Calculated properties

## trigonal Al$_{3}$SbAs$_{2}$ in P3m1
GGA-PBE results
V/N: 25.7 Å³/atom

## trigonal RuNb$_{2}$N$_{3}$ in P$\bar{3}$m1
MACE-MPA-0 (machine-learned potential) results
V/N: 10.6 Å³/atom

## SnZnO2 in P4mm
LDA results
V/N: 15.7 Å³/atom

## tetragonal In$_{3}$Ga$_{2}$As$_{5}$ in I$\bar{4}$m2, -1.5% biaxial strain in the (100) plane
LAK results
V/N: 26.9 Å³/atom

## monoclinic RuPd$_{2}$NiSi$_{4}$ in Pm, +2.4% uniaxial strain along [100]
MACE-MPA-0 (machine-learned potential) results
V/N: 13.9 Å³/atom

## monoclinic TaVMoO$_{8}$ in Cm, at 2.5 GPa
r²SCAN results
V/N: 13.1 Å³/atom

## trigonal niobium hemicarbide in P$\bar{3}$m1, -0.5% biaxial strain in the (0001) plane
GGA-PBE results
V/N: 14.2 Å³/atom

## rhombohedral Zr$_{4}$HfO$_{10}$ in R$\bar{3}$m, +1% biaxial strain in the (0001) plane
PET-OMAD-S (machine-learned potential) results
V/N: 10.9 Å³/atom

## orthorhombic SnGe$_{2}$O$_{6}$ in C222
SevenNet-0 (machine-learned potential) results
V/N: 18.7 Å³/atom

## hexagonal MoCrS$_{4}$ in P$\bar{6}$m2
rVV10 results
V/N: 17.6 Å³/atom

## RuO4 in C2/c
r2SCAN+D3(BJ) results
V/N: 14.6 Å³/atom

## tetragonal Ba$_{2}$ZrSnO$_{6}$ in P4/mmm, at 12 GPa
WC results
V/N: 13.4 Å³/atom

## α-elemental tin in Fd$\bar{3}$m
r2SCAN+D3(BJ) results
V/N: 34.8 Å³/atom
measured: volume 34.19 Å³/atom (diffraction)

## tetragonal Zr$_{2}$Zn in I4/mmm
GGA-PBEsol results
V/N: 19.7 Å³/atom

## monoclinic W$_{2}$Se$_{3}$S in Cm, -3% biaxial strain in the (100) plane
PET-OMat-S+D3(BJ) (machine-learned potential) results
V/N: 18.6 Å³/atom

## orthorhombic BaSrCu$_{2}$O$_{4}$ in Amm2, +0.8% uniaxial strain along [100]
MACE-MPA-0 (machine-learned potential) results
V/N: 16.0 Å³/atom

## tetragonal Fe$_{2}$CoNi in P4/mmm, -2.25% uniaxial strain along [100]
GGA-PBEsol results
V/N: 10.7 Å³/atom

## tetragonal Ca$_{4}$P$_{2}$O in I4/mmm, +1.5% biaxial strain in the (110) plane
PET-OMAD-S (machine-learned potential) results
V/N: 21.5 Å³/atom

## orthorhombic Ba$_{4}$AlSn$_{3}$ in Pmm2
PET-MAD-S 1.6 (machine-learned potential) results
V/N: 39.2 Å³/atom

## Na4AsBr in I4/mmm, no. 139, ε_biax = -3% in the (001) plane
LDA results
V/N: 25.2 Å³/atom

## orthorhombic GeSiO$_{4}$ in Cmmm, +3% uniaxial strain along [100]
MACE-MPA-0 (machine-learned potential) results
V/N: 9.1 Å³/atom

## cubic silicon(IV) oxide in Fd$\bar{3}$m, -1.2% uniaxial strain along [001]
PBE+D3(BJ) results
V/N: 17.6 Å³/atom
measured: unstrained SiO2 (Fd-3m): volume 15.04 Å³/atom (diffraction)

## monoclinic HfZr$_{3}$C$_{2}$N$_{2}$ in Cm, +0.75% biaxial strain in the (100) plane
GGA-PBE results
V/N: 12.6 Å³/atom

## Ge3Si3N8 in Imm2, +3% biaxial strain in the (001) plane
PET-OMat-S+D3(BJ) (machine-learned potential) results
V/N: 9.5 Å³/atom